{"formula": "zinc-blende CdTe", "sg": "F-43m", "case": "+0.5% uniaxial strain along [111]", "xc": "PBE+D3(BJ)", "computed smallest direct gap [eV]": 0.674, "lab value": "unstrained CdTe (F-43m): band gap = 1.56 eV (0 K)"}
{"formula": "gadolinium oxide (GdO)", "sg": "R3m", "xc": "GGA-PBEsol", "volume [Å³ per atom]": 18.7}
{"formula": "gold aluminum selenide (AuAlSe2)", "sg": "Pmn21", "case": "ε = +2.4% along [100], all other strain components zero", "xc": "PBE+D3(BJ)", "computed band gap [eV]": 0.47}
{"formula": "vanadium silicide (VSi)", "sg": "Cmmm", "xc": "GGA-PBE", "density [g/cm³]": 5.048, "mean distance to the nearest neighbour [Å]": 2.482, "lattice constant a [Å]": 3.273, "lattice constant b [Å]": 4.256, "lattice constant c [Å]": 3.733, "mean distance from the V site to its 12 nearest neighbours [Å]": 2.666}
{"formula": "aluminum niobium oxide (AlNbO4)", "sg": "P-4m2", "case": "P = 8 GPa", "xc": "mBJ", "remark": "doubtful", "hole mass (harmonic mean over directions) [m_e]": 1.197}
{"formula": "TaW2SnSe3S5", "sg": "P3m1", "case": "biaxial ε∥ = +2.4%, (0001) plane", "xc": "PBE+D3(BJ)", "mean in-plane stress, positive in tension [GPa]": 4.017}
{"formula": "Ga5AlN6", "sg": "Cm", "xc": "r²SCAN", "remark": "doubtful: it includes the strain energy of another functional's geometry", "energy of formation [eV per atom]": -0.77}
{"formula": "Sn4BNS2", "sg": "P-3m1", "xc": "PET-OMat-S (machine-learned potential)", "bulk modulus [GPa]": 31}
{"formula": "half-Heusler ZrPdSn", "case": "biaxial ε∥ = -1.5%, (111) plane", "xc": "GGA-PBEsol", "volume [Å³ per atom]": 20.6, "lab value": "unstrained ZrPdSn (F-43m): volume = 21.05 Å³/atom (diffraction)"}
{"formula": "rhombohedral BiFeO3", "sg": "R3c", "xc": "r²SCAN", "remark": "doubtful", "shortest distance from Bi to its first shell of neighbours [Å]": 2.287, "longest distance from Bi to its first shell of neighbours [Å]": 2.495}
{"formula": "β-Fe2PO5", "case": "P = 10 GPa", "xc": "r²SCAN", "lattice constant a [Å]": 5.275, "lattice constant c [Å]": 12.16, "density [g/cm³]": 4.369, "mean distance to the nearest neighbour [Å]": 1.702, "shortest distance from O to its first shell of neighbours [Å]": 1.515, "longest distance from O to its first shell of neighbours [Å]": 2.013, "lab value": "Fe2PO5 (α, Pnma) at ambient pressure: density = 4.039 g/cm³ (single crystal); Fe2PO5 (I41/amd) at ambient pressure: a = 5.342, c = 12.485 Å (17 K, diffraction)"}
{"formula": "CuPt-ordered InGaAs2", "xc": "GGA-PBEsol", "lowest optical phonon at the zone centre (negative if imaginary) [cm⁻¹]": 47.17}
{"formula": "GeS", "case": "sheet", "xc": "GGA-PBE", "remark": "doubtful: it relaxed to a cell whose proportions differ from the given one's by over 8%", "computed band gap [eV]": 1.73}
{"formula": "lanthanum yttrium oxide (LaYO3)", "sg": "P3m1", "case": "+4.5% biaxial strain in (10-10), no Poisson relaxation", "xc": "GGA-PBE", "mean electron mass [electron masses]": 0.95}
{"formula": "WIrO4", "sg": "Cmmm", "xc": "PW91", "volume [Å³ per atom]": 11.3}
{"formula": "Se5S", "sg": "P1", "case": "-2% uniaxial strain along [001]", "xc": "rev-vdW-DF2", "energy relative to the unstrained cell [meV/atom]": 1.418, "uniaxial stress, positive in tension [GPa]": -0.867}